First-principles data

Experimentally, CaB6 (Pm-3m) has a bulk modulus of 170 GPa (powder, synchrotron XRD in a diamond anvil cell at room temperature). Calculations on CaB6 (space group Pm-3m, No. 221) with MACE-MPA-0 (machine-learned potential) yield a bulk modulus B_0 of 149 GPa.
Experimentally, unstrained ZrN (cubic rocksalt, Fm-3m) has a bulk modulus of 249 GPa. With DFT (PBE), we obtain for ZrN (space group Fm-3m, No. 225) (cell parameters taken from TiN) a bulk modulus B_0 of 617 GPa.
With SevenNet-l3i5 (machine-learned potential), we obtain for K2Ge2CS (space group P3m1, No. 156) a bulk modulus B_0 of 39 GPa.
With PET-MAD-S 1.6 (machine-learned potential), we obtain for InGaNAs (space group Cm) a bulk modulus B_0 of 88 GPa.
With SevenNet-l3i5 (machine-learned potential), we obtain for WTi2VSi4 (space group Pmm2, No. 25) (remark: doubtful: it relaxed to a cell whose proportions differ from the given one's by over 8%) a bulk modulus B_0 of 179 GPa.
Calculations on YGa5N6 (space group Cm, No. 8) with MACE-MPA-0 (machine-learned potential) yield a bulk modulus B_0 of 132 GPa.
With DFT (PBE), we obtain for inverse perovskite Sc3AlC a bulk modulus B_0 of 101 GPa.
With WC, we obtain for PdAu (space group Pm-3m, No. 221) a bulk modulus B_0 of 183 GPa.